Formula & Space group & System & Theory & Remark & Result & expt. \\
\hline
GeV3O9 & C2/c & - & r2SCANh & the magnetic order is undecided & largest atomic moment 0.60 μB; magnetisation 0.06 T; lead of parallel spins over the best other order 1 meV per magnetic atom & - \\
Cu2Ga2SeS3 & C2 & - & DFT-r2SCAN & - & lattice thermal conductivity along a at 300 K by the Boltzmann equation in r2SCAN 9.81 W/(m K); lattice thermal conductivity along b at 300 K by the Boltzmann equation in r2SCAN 8.55 W/(m K); lattice thermal conductivity along c at 300 K by the Boltzmann equation in r2SCAN 9.23 W/(m K); free path beyond which half of the heat is carried at 300 K by the Boltzmann equation in r2SCAN 190.1 nm; mean lattice thermal conductivity with one isotope of each element at 300 K by the Boltzmann equation in r2SCAN 9.28 W/(m K); share of the heat-carrying phonons' scattering that is by four-phonon collisions at 300 K by the Boltzmann equation in r2SCAN 12.5 % & - \\
GePN3 & Cc & - & DFT-r2SCAN & - & bulk modulus 121 GPa & - \\
Ir2CaP2 & #154 & temperature: 600, bands: hse06, doping: 19 & Boltzmann transport at a constant relaxation time (r2SCAN's bands fitted to HSE06's, with spin-orbit coupling) & - & Seebeck coefficient with 10¹⁹ holes per cm³ at 600 K from the bands alone 492 μV/K; conductivity mass with 10¹⁹ holes per cm³ at 600 K 1.39 mₑ; complexity factor with 10¹⁹ holes per cm³ at 600 K 2.5; peak power factor with holes at 600 K for 10 fs 29.7 μW/(cm K²); peak power factor with holes at 600 K for 10 fs along the best axis 56.3 μW/(cm K²); ratio of the best axis's peak power factor with holes at 600 K to the worst axis's at that doping 3.5 & - \\
InMoZr2 & #123 & - & DFT-r2SCAN & - & density 7.98 g/cm³; energy above competing phases 9 meV/atom; cohesive energy 5.13 eV/atom; states at Fermi level 0.55 per eV per atom & - \\
MgBeSn2P4 & I-4 & (100) surface & r2SCAN+rVV10 & - & surface energy 1.07 J/m² & - \\
BiY3S6 & #11 & - & DFT-r2SCAN & - & density 4.62 g/cm³; energy above competing phases 24 meV/atom; cohesive energy 5.13 eV/atom & - \\
red lead & #55 & - & an optimally tuned hybrid with spin-orbit coupling & - & calculated band gap 1.97 eV & Pb3O4 (red lead, P42/mbc): band gap 2.14 eV \\
ZrHf3N & #6 & - & phonons alone in r2SCAN, at 300 K & - & mean free path of electrons at 300 K in r2SCAN 6.8 nm & - \\
Sb3Te2 & #166 & - & r2SCAN+rVV10, from the Fermi surface & - & mean plasma frequency 6.51 eV & - \\
barium yttrium tantalate & #225 & - & DFT-r2SCAN & - & bulk modulus 151 GPa & bulk modulus 157 GPa (powder, synchrotron X-ray diffraction in a diamond anvil cell) \\
CrVO4-type titanium(III) phosphate & - & - & r2SCAN+U & - & formation energy -2.88 eV per atom & - \\
Y3Te4 & #160 & - & r2SCAN, from the optical spectrum & - & plasma energy of the free electrons 2.39 eV & - \\
LiAlGeTe4 & I-4 & - & r2SCAN+rVV10 & - & shear modulus 15 GPa; Young's modulus 37 GPa & - \\
LaPd5 & P6/mmm & - & DFT-PBEsol & - & magnetic moment 0.00 μB per atom & - \\
In2Mn2O7 & #227 & temperature: 300, mass of: In, mass: 175.0 & Boltzmann equation in r2SCAN, with In's mass set to 175 & - & mean width of the phonons, as a share of their frequency, at 300 K by the Boltzmann equation in r2SCAN, with one element's mass changed 4.70 %; share of the lattice thermal conductivity that is tunnelling between modes at 300 K by the Boltzmann equation in r2SCAN, with one element's mass changed 28.00 %; share of the heat-carrying phonons' scattering that is by four-phonon collisions at 300 K by the Boltzmann equation in r2SCAN, with one element's mass changed 16.0 %; free path beyond which half of the heat is carried at 300 K by the Boltzmann equation in r2SCAN, with one element's mass changed 12.1 nm & - \\
HgBa & #221 & (321) face & DFT-r2SCAN & - & surface energy 0.49 J/m² & - \\
barium pentatitanate & #14 & - & r2SCANh & - & formation energy -3.41 eV per atom & - \\
ZrY2O5 & #15 & - & r2SCAN+rVV10 & - & volume 13.6 Å³ per atom & - \\
Cs2GeI2Cl4 & #139 & wavelength: 193, thickness: 2000, diameter: 50, bias: 3, gap: HSE06, bands: semilocal, electron mobility: 30 & HSE06, with r2SCAN's spin-orbit correction & with an input set by hand & calculated band gap in the photodiode 1.57 eV & - \\
MnFe4Ga & P-1 & (12-2) surface & DFT-r2SCAN & - & work function 4.56 eV & - \\
perovskite FeMn2SbO6 & - & - & r2SCAN+U & - & density 5.88 g/cm³; energy above competing phases 40 meV/atom & FeMn2SbO6 (ilmenite type, R-3): density 5.63 g/cm³ \\
SiNCl & #29 & temperature: 300 & HSE06+D3 & - & lattice thermal conductivity in its best direction at 300 K by the Boltzmann equation in HSE06 22.09 W/(m K); mean lattice thermal conductivity with one isotope of each element at 300 K by the Boltzmann equation in HSE06 14.49 W/(m K); share of the heat-carrying phonons' scattering that is by four-phonon collisions at 300 K by the Boltzmann equation in HSE06 10.7 %; free path beyond which half of the heat is carried at 300 K by the Boltzmann equation in HSE06 21.9 nm; lattice thermal conductivity along a at 300 K by the Boltzmann equation in HSE06 17.67 W/(m K); lattice thermal conductivity along b at 300 K by the Boltzmann equation in HSE06 1.15 W/(m K) & - \\
Cd2Pt3 & #139 & start: PBEsol & G0W0 from PBEsol & - & lifetime of electrons at 2 eV by G0W0 from PBEsol 9.7 fs; inelastic mean free path of electrons at 2 eV by G0W0 from PBEsol 10.6 nm; lifetime of holes at 2 eV by G0W0 from PBEsol 4.0 fs; inelastic mean free path of holes at 2 eV by G0W0 from PBEsol 1.1 nm; inelastic mean free path of electrons at 5 eV by G0W0 from PBEsol 3.2 nm & - \\